YAlO3 (Pnma), at 3 GPa / PBEsol / volume per atom 10.0 Å^3/atom [lab value: YAlO3 (P63/mmc) at ambient pressure: volume = 12.34 Å³/atom (diffraction)]